DFT results

(110) tetragonal Al3CuCo2 surface (P4/mmm), film thickness 4.0 Å
functional: GGA-PBEsol
calculated band gap: 0.00 eV

orthorhombic CuIrMg3 (Cmcm)
functional: MS-B86bl
calculated band gap: 0.00 eV

In2ZrTe3 (C2/m), (010) surface, 12.8 Å film
functional: vdW-DF3-opt2
calculated band gap: 0.15 eV

(110) orthorhombic InCuS2 surface (Pnma), film thickness 9.2 Å
functional: GGA-PBEsol
calculated band gap: 0.76 eV
measured: bulk InCuS2 (chalcopyrite, I-42d): band gap 1.43 eV

K3LaBr6 (R-3)
functional: HSE
calculated band gap: 5.82 eV

monoclinic InSb3STe5 (Cm), sheet, 3-layer-thick film
functional: rVV10
calculated band gap: 0.19 eV

(010) monoclinic Cd2P3I surface (C2/c), film thickness 4.6 Å
functional: HSE
calculated band gap: 0.91 eV
measured: bulk Cd2P3I (C2/c): band gap 1.74 eV (powder)

(100) tetragonal AlAgMg6 surface (I4/mmm), film thickness 11.2 Å
functional: HSE
calculated band gap: 0.00 eV

(10-10) hexagonal AlZrMg surface (P-62m), film thickness 20.4 Å
functional: r²SCAN
calculated band gap: 0.00 eV

(110) tetragonal WNbTa4 surface (P4/mmm), film thickness 9.2 Å
functional: r²SCAN+SOC
calculated band gap: 0.00 eV

Sc3GaO, (110) film, about 13 Å thick (on the ordered crystal's own axes), with Y for the outermost Sc
functional: r²SCAN
calculated band gap: 0.00 eV

Zr4NiGe (I422)
functional: HSE
calculated band gap: 0.00 eV

InAlSe2 (C2/c), (100) surface, 12.0 Å film
functional: HISS
calculated band gap: 0.49 eV

monoclinic SnMg3STe2Se (Cm)
functional: HSE
calculated band gap: 0.82 eV

tetragonal CoCuMn2Se4 (P-42m)
functional: r²SCAN-L
remark: doubtful
calculated band gap: 0.00 eV

orange HgI2 (I41/amd), sheet, 2-layer-thick film
functional: HISS
calculated band gap: 2.90 eV
measured: bulk HgI2 (tetragonal, P42/nmc): band gap 2.2 eV

TiRhAs (F-43m)
functional: N12-SX
calculated band gap: 1.72 eV

Na2ThAg2Se4 (C2/m), (001) surface, 13.9 Å film
functional: HSE
calculated band gap: 2.15 eV

hexagonal Ni3ZnMg4O8 (P-6m2)
functional: HISS
calculated band gap: 3.73 eV

HfV2O6 (C2/m), (110) surface, 12.9 Å film
functional: AM05
remark: doubtful: the gap is so narrow that the bands may be crossed or inverted
calculated band gap: 0.12 eV

CdZn3O4 (I-42m)
functional: HSEsol
calculated band gap: 1.78 eV
measured: CdZn3O4 (alloy, P63mc): band gap 2.46 eV (film, near-band-edge luminescence)

monoclinic Ga2AlTl3Se4Te2 (Cm)
functional: HSE06+D3(BJ)
calculated band gap: 0.31 eV

beta-RbCrCl3 (C2/m), (110) surface, 12.0 Å film
functional: HSE
remark: not the ground state; doubtful: the cells may differ in a second way, such as a distortion that only some of them made, so their differences needn't come from the stated change
calculated band gap: 3.26 eV

monoclinic Li4Ge2S5O (Cm)
functional: GGA-PBEsol
calculated band gap: 0.54 eV